First-principles data

Bi4SiSe7 [P-3m1] by r2SCAN+rVV10 => formation energy per atom -0.33 eV per atom
usovite (Al2Ba2CaF14Mg) by r2SCAN+rVV10 => formation energy per atom -4.12 eV per atom
ordered Ba0.125Sr0.875TiO3 [Pm-3m, No. 221] by r2SCAN meta-GGA => formation energy per atom -3.44 eV per atom
Li2Ni3SnO8 [C2/m] by r2SCAN+U => formation energy per atom -1.43 eV per atom
La2MoO5 [P4/m, No. 83] by r2SCAN meta-GGA => formation energy per atom -3.19 eV per atom
Li3Sc(BO3)2 [P21/c] by r2SCAN meta-GGA => formation energy per atom -2.79 eV per atom
struvite-type RbMgAsO4·6H2O by HSE06+D3 => formation energy per atom -1.39 eV per atom
CdCu2SSiTe3 [Cm, No. 8] by r2SCAN+rVV10 => formation energy per atom -0.29 eV per atom
AlPt2 [Pmma, No. 51] by r2SCAN meta-GGA => formation energy per atom -0.91 eV per atom [measured: formation enthalpy = -264 kJ/mol (quoted from the de Boer 1988 and Pretorius 1991 compilations)]
GeNbSe6 [C2/m] by r2SCAN+rVV10 => formation energy per atom -0.40 eV per atom
Y3TaPt12 [P4/mmm] by r2SCAN meta-GGA => formation energy per atom -1.00 eV per atom
BaCo2Si2 [I4/mmm, No. 139] by r2SCAN meta-GGA => formation energy per atom -0.41 eV per atom
Ba3Bi2MgO9 [P-3m1] by r2SCAN+rVV10 => formation energy per atom -2.26 eV per atom
NaGaGeS4 [I-4] by r2SCAN+rVV10 => formation energy per atom -0.83 eV per atom
ErNaO6Ti2 [Pmn2_1, No. 31] by r2SCAN meta-GGA => formation energy per atom -3.34 eV per atom
Au2Ga2Sb [P6_3/mmc, No. 194] by r2SCAN meta-GGA => formation energy per atom -0.13 eV per atom
U2ScNi9 [R3m] by r2SCAN meta-GGA => formation energy per atom -0.29 eV per atom
Al2Pd3Y [P6_3/mmc, No. 194] by r2SCAN+rVV10 => formation energy per atom -0.95 eV per atom
Fe2Ge2La [I4/mmm, No. 139] by r2SCAN meta-GGA => formation energy per atom -0.44 eV per atom
La2Pt3Si [Pmc2_1, No. 26] by revTPSS => formation energy per atom -1.02 eV per atom
Ag2ZnSiSe4 [Pmn21] by HSE06 hybrid DFT => formation energy per atom -0.50 eV per atom
hexagonal antiperovskite Ba3NSb [P6_3/mmc, No. 194] by r2SCAN meta-GGA => formation energy per atom -1.09 eV per atom
Ca5Ni2Sb [I4/mcm, No. 140] by r2SCAN meta-GGA => formation energy per atom -0.41 eV per atom
InNi6Te2 [I4mm, No. 107] by r2SCAN meta-GGA => formation energy per atom -0.11 eV per atom